DFT results

Q: What does WC give for monoclinic FeRbTe₂ (space group #15)?
A: The largest atomic spin magnetic moment is 2.837 μ_B.

Q: What does PBE+U give for Ba2Fe7Cd3O14 (space group C2/m)?
A: The largest atomic spin magnetic moment is 4.270 μ_B.

Task: estimate the DFT-PBEsol result for rhombohedral CdMnTe₂ (space group #160) (1 GPa) (remark: not the ground state).
Answer: largest atomic spin magnetic moment 4.243 μ_B

Q: What does DFT-r2SCAN give for hexagonal Cl₃N₃Ni₂Sc₂ (space group #187)?
A: The largest atomic spin magnetic moment is 1.580 μ_B.

Q: What does DFT-PBEsol give for hexagonal Co₂NiP₂Rh (space group #189)?
A: The largest atomic spin magnetic moment is 0.401 μ_B.

Q: What does LAK give for double perovskite Ba₂MoNiO₆ (4.5 GPa)?
A: The largest atomic spin magnetic moment is 1.694 μ_B.
In the lab, Ba2MoNiO6 (Fm-3m) shows an ordered moment of 2.04 μB (for Ni, by neutron diffraction, on a powder).

Q: What does DFT-r2SCAN give for tetragonal cadmium ferrite (CdFe₂O₄) (space group #141)?
A: The largest atomic spin magnetic moment is 4.110 μ_B.

Task: estimate the DFT-PBEsol result for tetragonal Mn₂OS (space group #115).
Answer: largest atomic spin magnetic moment 3.738 μ_B

Task: estimate the DFT-PBE result for orthorhombic B₂C₂Cr₅Sc₂ (space group #55).
Answer: largest atomic spin magnetic moment 0.240 μ_B

Task: estimate the PBE+U result for Eu5Mn2Si6 (space group R-3m).
Answer: largest atomic spin magnetic moment 6.870 μ_B

Q: What does DFT-r2SCAN give for alpha-bismuth ferrite?
A: The largest atomic spin magnetic moment is 3.747 μ_B.
In experiments on it, the ordered moment is 3.7 μB (perovskite, for Fe, neutron diffraction).

Task: estimate the DFT (LDA) result for tetragonal AlFe₂Mn (space group #139).
Answer: largest atomic spin magnetic moment 2.034 μ_B

Task: estimate the rVV10+U result for rhombohedral BiFe₂LaO₆ (space group #146) (spin-polarized, FM).
Answer: largest atomic spin magnetic moment 4.295 μ_B

Q: What does DFT-PBE give for hexagonal perovskite rubidium nickel chloride?
A: The largest atomic spin magnetic moment is 1.481 μ_B.
Experimentally, it has an ordered moment of 1.2 μB (for Ni, neutron diffraction).

Q: What does DFT-PBE give for cubic NdO₆PbTaZn (space group #216)?
A: The largest atomic spin magnetic moment is 2.978 μ_B.

Q: What does DFT-PBE give for Nb4Ni4Si7 (space group I4/mmm)?
A: The largest atomic spin magnetic moment is 0.000 μ_B.

Q: What does HSEsol give for orthorhombic lithium cuprate (Li₂CuO₂) (space group #71)?
A: The largest atomic spin magnetic moment is 0.697 μ_B.
Experimentally, it has an ordered moment of 0.96 μB (orthorhombic Immm, for Cu, powder neutron diffraction).

Q: What does DFT-r2SCAN give for SrMg3Ni2O6 (space group Cm)?
A: The largest atomic spin magnetic moment is 1.610 μ_B.

Task: estimate the DFT-r2SCAN result for monoclinic CrNaO₈Si₃ (space group #7).
Answer: largest atomic spin magnetic moment 2.810 μ_B

Q: What does DFT-PBEsol give for PdNi2 (space group Immm) (spins alternating (110) planes)?
A: The largest atomic spin magnetic moment is 0.121 μ_B.

Q: What does DFT-PBEsol give for Ca2CrO2Cl2 (space group I4/mmm) (remark: not the ground state; doubtful)?
A: The largest atomic spin magnetic moment is 3.389 μ_B.

Q: What does DFT-r2SCAN give for LiCrIrO4 (space group P4322)?
A: The largest atomic spin magnetic moment is 2.280 μ_B.

Task: estimate the DFT-r2SCAN result for Ag5VO4 (space group Pmn21).
Answer: largest atomic spin magnetic moment 0.000 μ_B

Task: estimate the PBE+U result for tetragonal LaO₄RbV (space group #129).
Answer: largest atomic spin magnetic moment 1.000 μ_B